Ba2CdGa7 in P-4m2 was studied in PET-OMat-S (machine-learned potential), where its G_VRH equals 26.01 GPa, its Young's modulus E in the Hill approximation equals 64.93 GPa, its C11 equals 70.70 GPa, its C12 equals 24.89 GPa, its C13 equals 30.30 GPa and its C33 equals 74.92 GPa.

Within MACE-MPA-0 (machine-learned potential), LaPO₄ (lanthanum phosphate) in I4₁/a, no. 88 is found to have a G_VRH of 41.09 GPa, a Young's modulus E in the Hill approximation of 112.3 GPa, a C11 of 216.6 GPa, a C12 of 110.0 GPa, a C13 of 107.8 GPa and a C33 of 188.9 GPa. Experiment gives LaPO4 (P21/c) a shear modulus of 58 GPa (polycrystal). Experiment gives LaPO4 (monazite, P21/c) a Young's modulus of 133 GPa.

Be2CuScTe4 in Ama2 was studied in SevenNet-0+D3(BJ) (machine-learned potential), where its G_VRH equals 9.90 GPa, its Young's modulus E in the Hill approximation equals 27.79 GPa, its highest Γ-point phonon frequency of the simulation cell equals 415.0 cm-1, its ΔE vs. I4̄2m order equals 1.972 meV per atom, its Poisson's ratio νH in the Hill approximation equals 0.403 and its polycrystalline longitudinal elastic wave velocity vl equals 3.431 km s⁻¹.

Ca2AgSbS4 in Imma (Imma order with 62% unlike pairs) was studied in MACE-MPA-0 (machine-learned potential), where its G_VRH equals 23.01 GPa, its Young's modulus E in the Hill approximation equals 61.57 GPa, its highest Γ-point phonon frequency of the simulation cell equals 264.9 cm-1, its ΔE vs. P2/m order equals -17.77 meV per atom, its Poisson's ratio νH in the Hill approximation equals 0.338 and its polycrystalline longitudinal elastic wave velocity vl equals 4.824 km s⁻¹.

CuAg₂VS₃Se in Cm, no. 8 was studied in r2SCAN, where its G_VRH equals 13.07 GPa, its Young's modulus E in the Hill approximation equals 34.14 GPa, its Poisson's ratio νH in the Hill approximation equals 0.306, its polycrystalline longitudinal elastic wave velocity vl equals 3.319 km s⁻¹ and its polycrystalline transverse sound velocity equals 1.754 km s⁻¹.

Al4As3Sb in P-4m2 was studied in PET-OMAD-S (machine-learned potential), where its G_VRH equals 33.27 GPa, its Young's modulus E in the Hill approximation equals 84.52 GPa, its C11 equals 110.4 GPa, its C12 equals 26.66 GPa, its C13 equals 46.68 GPa and its C33 equals 91.28 GPa.

TaTiMoPd in P4mm, no. 99 was studied in PET-OMat-S (machine-learned potential), where its G_VRH equals 65.08 GPa, its Young's modulus E in the Hill approximation equals 174.5 GPa, its C11 equals 284.3 GPa, its C12 equals 141.2 GPa, its C13 equals 129.0 GPa and its C33 equals 276.6 GPa.

Within PET-OMat-S+D3(BJ) (machine-learned potential), Cs₂SCl₂Br₄ in I4/mmm, no. 139 is found to have a G_VRH of 7.00 GPa, a Young's modulus E in the Hill approximation of 17.71 GPa, a C11 of 23.61 GPa, a C12 of 5.04 GPa, a C13 of 8.48 GPa and a C33 of 21.61 GPa.

Within r2SCAN, Ba₃CaS₄ in P4/mmm, no. 123 (on the lattice of Ba3CaSe4) is found to have a G_VRH of 21.89 GPa, a Young's modulus E in the Hill approximation of 52.04 GPa, a C11 of 57.61 GPa, a C12 of 14.86 GPa and a C13 of 12.56 GPa.

Ba₄SbAsBr₂ in I4̄m2, no. 119 (on the lattice of Sr4SbAsBr2) was studied in PET-OMat-S (machine-learned potential), where its G_VRH equals 16.31 GPa, its Young's modulus E in the Hill approximation equals 43.44 GPa, its C11 equals 132.8 GPa, its C12 equals 16.43 GPa, its C13 equals 13.52 GPa and its C33 equals 60.98 GPa.

Within PET-OMat-S (machine-learned potential), TiWCo2Si4 in P2/m is found to have a G_VRH of 79.04 GPa, a Young's modulus E in the Hill approximation of 205.1 GPa, a Poisson's ratio νH in the Hill approximation of 0.297, a polycrystalline longitudinal elastic wave velocity vl of 6.142 km s⁻¹, a polycrystalline transverse sound velocity of 3.299 km s⁻¹ and a Debye temperature from elastic wave velocities of 464.0 K.

Within MACE-MPA-0 (machine-learned potential), Gd₃Pb₇ in Cmmm, no. 65 is found to have a G_VRH of 22.79 GPa, a Young's modulus E in the Hill approximation of 58.95 GPa, a Poisson's ratio νH in the Hill approximation of 0.293, a polycrystalline longitudinal elastic wave velocity vl of 2.682 km s⁻¹, a polycrystalline transverse sound velocity of 1.451 km s⁻¹ and a Debye temperature from elastic wave velocities of 156.1 K.

SrBa4O5 in C2/m was studied in MACE-MPA-0 (machine-learned potential), where its G_VRH equals 36.68 GPa, its Young's modulus E in the Hill approximation equals 92.39 GPa, its Poisson's ratio νH in the Hill approximation equals 0.260, its polycrystalline longitudinal elastic wave velocity vl equals 4.464 km s⁻¹, its polycrystalline transverse sound velocity equals 2.544 km s⁻¹ and its Debye temperature from elastic wave velocities equals 305.1 K.

In₃Ga₄P₆As in Cm, no. 8 was studied in PET-MAD-S 1.6 (machine-learned potential), where its G_VRH equals 39.75 GPa, its Young's modulus E in the Hill approximation equals 100.1 GPa, its Poisson's ratio νH in the Hill approximation equals 0.259, its empirical-model Hv equals 6.003 GPa, its polycrystalline longitudinal elastic wave velocity vl equals 5.159 km s⁻¹ and its polycrystalline transverse sound velocity equals 2.944 km s⁻¹.

MnRuFeAl in F4̄3m, no. 216 was studied in MACE-MPA-0 (machine-learned potential) (remark: not the ground state), where its G_VRH equals 85.04 GPa, its Young's modulus E in the Hill approximation equals 220.7 GPa, its C11 equals 242.7 GPa, its C12 equals 150.8 GPa, its C44 equals 128.3 GPa and its Poisson's ratio νH in the Hill approximation equals 0.297.

Within PET-OMat-S+D3(BJ) (machine-learned potential), BiGaCl₆ in R3̄, no. 148 (on the lattice of BiAlCl6) is found to have a G_VRH of 19.26 GPa, a Young's modulus E in the Hill approximation of 49.06 GPa, a C11 of 60.04 GPa, a C12 of 18.08 GPa, a C13 of 26.93 GPa and a C33 of 62.35 GPa.